Computed values

Au4NiY5 [P4/mmm, No. 123]
functional: r²SCAN
lattice parameter a: 3.559 Å
cell length c: 17.62 Å
density ρ: 9.605 g/cm³
average nearest-neighbor distance: 3.061 Å
separation of the closest pair of atoms: 2.997 Å

Sn2Pb8S5Se5 [P-1, No. 2], substitutional antimony on the tin site (Sb_Sn), 1/4 substitution
functional: GGA-PBEsol
lattice parameter a: 4.219 Å
cell length b: 7.325 Å
cell length c: 17.39 Å
average nearest-neighbor distance at the 6-coordinate dopant site: 2.849 Å
volume change per atom: 0.418 %

caesium iodate [Pmn21, No. 31]
functional: HSE
lattice parameter a: 6.705 Å
cell length b: 4.718 Å
cell length c: 6.725 Å

AlIn7P2Sb6 [Pm, No. 6], substitutional selenium on the phosphorus site (Se_P) (next to 4 In), 1/4 substitution
functional: r²SCAN
lattice parameter a: 8.992 Å
cell length b: 4.538 Å
cell length c: 12.73 Å
average nearest-neighbor distance at the 4-coordinate dopant site: 2.815 Å
volume change per atom: 1.675 %

In6AsSb5 [P1, No. 1], substitutional lead on the indium site (Pb_In) (site 3 of 6), 1/18 substitution
functional: r²SCAN
lattice parameter a: 4.613 Å
cell length b: 9.190 Å
cell length c: 10.29 Å
average nearest-neighbor distance at the 4-coordinate dopant site: 2.934 Å
volume change per atom: 1.063 %

Cu5Co2 [C2/m, No. 12]
functional: r²SCAN
lattice parameter a: 8.277 Å
cell length b: 2.495 Å
cell length c: 7.691 Å
density ρ: 9.159 g/cm³
average nearest-neighbor distance: 2.468 Å
lattice angle β of the conventional cell: 96.08 °

L12 Rh3Ta, substitutional molybdenum on the rhodium site (Mo_Rh), 1/24 substitution
functional: r²SCAN
lattice parameter a: 3.872 Å
average nearest-neighbor distance at the 12-coordinate dopant site: 2.746 Å
volume change per atom: 0.605 %

Hg2Cd2SSe3 [Pm, No. 6]
functional: r²SCAN
lattice parameter a: 7.035 Å
cell length b: 4.311 Å
cell length c: 7.466 Å

D88 Zr5Si3, substitutional calcium on the zirconium site (Ca_Zr) (15-fold site), 1/20 substitution
functional: r²SCAN
lattice parameter a: 8.011 Å
cell length c: 5.618 Å
average nearest-neighbor distance at the 15-coordinate dopant site: 3.297 Å
volume change per atom: 1.329 %

SnCd2Se4 [I-4, No. 82]
functional: r²SCAN
lattice parameter a: 5.863 Å
cell length c: 11.82 Å

Au7In6Sn2 [R3], Ge substituting for In (11-fold site), 1 in 12
functional: r²SCAN
lattice parameter a: 7.823 Å
cell length c: 19.67 Å
average nearest-neighbor distance at the 11-coordinate dopant site: 3.098 Å
volume change per atom: -1.457 %

half-Heusler PtTiGe [F-43m, No. 216], substitutional beryllium on the platinum site (Be_Pt), 1/8 substitution
functional: r²SCAN
lattice parameter a: 5.913 Å
average nearest-neighbor distance at the 8-coordinate dopant site: 2.472 Å
volume change per atom: -1.705 %

Co3PdN [Pm-3m], Cu substituting for Pd, 1 in 8
functional: r²SCAN
lattice parameter a: 3.782 Å
average nearest-neighbor distance at the 12-coordinate dopant site: 2.642 Å
volume change per atom: -0.623 %

ferroelectric LN, substitutional zinc on the lithium site (Zn_Li), 1/8 substitution
functional: r²SCAN
lattice parameter a: 5.154 Å
cell length c: 13.90 Å
average nearest-neighbor distance at the 6-coordinate dopant site: 2.146 Å
volume change per atom: 0.735 %

βII-lithium manganese orthosilicate
functional: HSE
lattice parameter a: 6.292 Å
cell length b: 5.363 Å
cell length c: 4.978 Å
measured: a = 6.31, b = 5.394, c = 5.019 Å (powder, on the paper's own axes)

In2Au2Sn3 [I4mm], Hg substituting for In (12-fold site), 1 in 10
functional: GGA-PBEsol
lattice parameter a: 3.272 Å
cell length c: 30.05 Å
average nearest-neighbor distance at the 12-coordinate dopant site: 3.351 Å
volume change per atom: -0.436 %

Al2Ir2FeMnHf2 [P-4m2, No. 115], substitutional cobalt on the iridium site (Co_Ir) (site 1 of 2), 1/8 substitution
functional: GGA-PBEsol
lattice parameter a: 4.329 Å
cell length c: 6.106 Å
average nearest-neighbor distance at the 8-coordinate dopant site: 2.611 Å
volume change per atom: -0.974 %

BaTeSe2 [C2/c, No. 15]
functional: GGA-PBEsol
lattice parameter a: 6.976 Å
cell length b: 9.439 Å
cell length c: 7.366 Å
density ρ: 5.923 g/cm³
average nearest-neighbor distance: 2.775 Å
lattice angle β of the conventional cell: 102.1 °

YFeGe [I4/mmm]
functional: GGA-PBEsol
lattice parameter a: 4.010 Å
cell length c: 13.29 Å
density ρ: 6.755 g/cm³
average nearest-neighbor distance: 2.575 Å
separation of the closest pair of atoms: 2.449 Å

NbRhNi2 [P4/mmm]
functional: r²SCAN
lattice parameter a: 3.695 Å
cell length c: 3.781 Å
density ρ: 10.07 g/cm³
average nearest-neighbor distance: 2.613 Å
mean separation ⟨d⟩ between niobium and its 12 closest neighbors: 2.633 Å

epsilon-Al8Fe5, substitutional gallium on the aluminum site (Ga_Al) (12-fold site), 1/16 substitution
functional: r²SCAN
lattice parameter a: 8.774 Å
average nearest-neighbor distance at the 12-coordinate dopant site: 2.567 Å
volume change per atom: -0.058 %

ordered PbSe0.25Te0.75 [Pmmm, No. 47], substitutional antimony on the lead site (Sb_Pb) (site 2 of 3), 1/16 substitution
functional: r²SCAN
lattice parameter a: 4.547 Å
cell length b: 6.449 Å
cell length c: 9.097 Å
average nearest-neighbor distance at the 6-coordinate dopant site: 3.105 Å
volume change per atom: -0.700 %

Al4CN2O [I-42m, No. 121], substitutional silicon on the carbon site (Si_C), 1/5 substitution
functional: r²SCAN
lattice parameter a: 4.444 Å
cell length c: 9.083 Å
average nearest-neighbor distance at the 4-coordinate dopant site: 2.230 Å
volume change per atom: 3.828 %

AlGa5PAs5 [Cm, No. 8], substitutional antimony on the arsenic site (Sb_As) (site 4 of 5), 1/20 substitution
functional: r²SCAN
lattice parameter a: 17.42 Å
cell length b: 3.997 Å
cell length c: 7.995 Å
average nearest-neighbor distance at the 4-coordinate dopant site: 2.584 Å
volume change per atom: 1.039 %